r2SCAN+rVV10 predicts that Na2ZnH2Te (Pmmn) has a volume of 19 Å³ per atom. r²SCAN predicts that orthorhombic SnGa2ZnN4 (Pmn2_1) has a volume of 12 Å³ per atom. r2SCAN+rVV10 predicts that tetragonal SnMgRb2Se2S2 (P-42_1m) has a volume of 28 Å³ per atom. r²SCAN predicts that orthorhombic Hf8HgZn2C6Bi (Pmm2) has a volume of 15 Å³ per atom. r²SCAN predicts that tetragonal Sn4CuNi16PTeSe (I4mm) has a volume of 13 Å³ per atom. r²SCAN gives cubic Zr21Lu6C26 (Fm-3m) a volume of 14 Å³ per atom. r2SCAN+rVV10 predicts that monoclinic HfY2CaSe6 (C2/m) has a volume of 28 Å³ per atom. r²SCAN gives monoclinic Ba2O4H2 (P2_1/c) a volume of 14 Å³ per atom. r²SCAN gives rhombohedral Li3LaC3N6 (R3c) a volume of 13 Å³ per atom. r2SCAN+U predicts that orthorhombic Ni4SiO6 (Pmma) has a volume of 10 Å³ per atom. r²SCAN gives orthorhombic Zn2La2O5 (Ima2) a volume of 14 Å³ per atom. r2SCAN+U gives MnTiO4 (P2/c) a volume of 10 Å³ per atom. r2SCAN+rVV10 predicts that triclinic Cs4Sb4TeS7 (P-1) has a volume of 33 Å³ per atom. r²SCAN gives monoclinic sodium lanthanum disulfide (NaLaS2) (C2/m) a volume of 25 Å³ per atom. r2SCAN+rVV10 predicts that tetragonal SnHgAg2Te4 (I-42m) has a volume of 33 Å³ per atom. r2SCAN+rVV10 gives rhombohedral Zr2CCl (R-3m) a volume of 16 Å³ per atom. r²SCAN gives rhombohedral Zr3O (R-3c) a volume of 18 Å³ per atom. As measured, it has a volume of 17.83 Å³/atom (diffraction). r²SCAN predicts that monoclinic VHgAgO4 (C2/c) has a volume of 15 Å³ per atom. Experiment gives VHgAgO4 (C2) a volume of 14.04 Å³/atom (293 K, diffraction). HSE gives Na3TaO4 (I-43m) a volume of 12 Å³ per atom. r2SCAN+rVV10 gives trigonal Zr3Sc2Y3CsN9 (P3m1) a volume of 14 Å³ per atom. r²SCAN predicts that trigonal Al3Y8N6 (P-3m1) has a volume of 17 Å³ per atom. r²SCAN gives orthorhombic ZrAsP (Pnma) a volume of 18 Å³ per atom. r2SCAN+rVV10 gives rhombohedral Be6KI13 (R-3) a volume of 35 Å³ per atom. r2SCAN+rVV10 predicts that Ra4GeTe2 (I-42d) has a volume of 43 Å³ per atom. r²SCAN predicts that tetragonal Al4CuLiNaSi2 (I4mm) has a volume of 18 Å³ per atom. r²SCAN predicts that rhombohedral Zr3Sc2C5 (R-3m) has a volume of 13 Å³ per atom. HSEsol predicts that MgScReN4 (P4122) has a volume of 11 Å³ per atom. r²SCAN gives orthorhombic LiNaS (Pnma) a volume of 17 Å³ per atom. HSE gives monoclinic Cu6GdLa17O36 (C2/m) a volume of 15 Å³ per atom. r2SCAN+rVV10 predicts that hexagonal IrLi (P-6m2) has a volume of 13 Å³ per atom. Experimentally, it has a volume of 13.36 Å³/atom (diffraction). r²SCAN gives RuSiAsP (Pmc21) a volume of 16 Å³ per atom. r²SCAN predicts that orthorhombic AlB12C6N10 (Amm2) has a volume of 10 Å³ per atom.